Calculated properties

We ran GFN1-xTB (tight binding) on 2H-CGe (biaxial ε∥ = -2.25%, (0001) plane) and found that its calculated direct band gap is 3.124 eV. When O3SiZn ilmenite ((10-10) biaxial strain, ε∥ = +2%, ε⊥ = 0) is calculated with r2SCAN, the strain-induced change in total energy is 9.898 meV per atom and the average in-plane stress (σxx + σyy)/2 (tensile > 0) is 8.753 GPa. When tetragonal ordered Hf0.5Zr0.5Si [P4/mmm] ([100] axis strained by +3%, remaining dimensions unchanged) is calculated with PBEsol, the DOS near EF (about ±0.2 eV) is 0.255 states/eV per atom, the mean Fermi speed is 3.820 10⁵ m/s, the strain-induced change in total energy is 9.668 meV per atom and the σ (uniaxial, tension positive) is 5.132 GPa. When WCo2Al [Fm-3m] (on the lattice of TaCo2Al) is calculated with LDA, the magnetic moment per atom is 0.38 μB/atom. When monoclinic Al2S2Se3 [Cm] (-2% uniaxial strain parallel to [010]) is calculated with HSE06, the calculated band-gap energy is 2.61 eV. We ran r²SCAN+D4 on hcp Ar [P63/mmc] and found that its average volume per atom is 35.8 Å^3/atom. We ran PET-OMat-S (machine-learned potential) on Zn2Hg3SeTe4 [Immm] and found that its lowest zone-center optical phonon frequency (negative if imaginary) is -93.20 cm^-1. When monoclinic As4BaCaCu8 [C2/m] is calculated with PBEsol, the DOS near EF (about ±0.4 eV) is 0.352 states/eV per atom. We ran BEEF-vdW on NpO2F2 [R-3m] (+3% uniaxial strain along [11-20], other dimensions held) and found that its lowest zone-center optical phonon frequency (negative if imaginary) is 83.66 cm^-1. We ran r2SCAN on monoclinic Cr2Mg2O7 [C2/m] (ferromagnetic alignment) (remark: doubtful: the cell isn't fully relaxed) and found that its highest spin magnetic moment among all atomic sites is 1.104 μB. When tetragonal Ba2CuGe3Pt4 [P-4m2] is calculated with r2SCAN, the DOS near EF (about ±0.2 eV) is 0.541 states/eV per atom. We ran PBEsol on rhombohedral Mo3Ta4 [R3m] and found that its average volume per atom is 16.5 Å^3/atom. We ran LDA on monoclinic AlSTe [P21/c] (lattice parameters set to InTeS values) and found that its DOS near EF (about ±0.4 eV) is 0.218 states/eV per atom. Measurements on unstrained Al2Au (Fm-3m) find a volume of 18.00 Å³/atom (diffraction). We ran PBEsol on purple plague (Al2Au) [Fm-3m] (-2% uniaxial strain parallel to [110]) and found that its average volume per atom is 17.9 Å^3/atom. When rhombohedral Al3Ga4NP6 [R3m] is calculated with PBEsol, the electron effective mass is 0.19 m_0. We ran HSE06 on orthorhombic STe2Zn3 [C222] (biaxial ε∥ = -1.5%, (001) plane) and found that its average volume per atom is 22.9 Å^3/atom.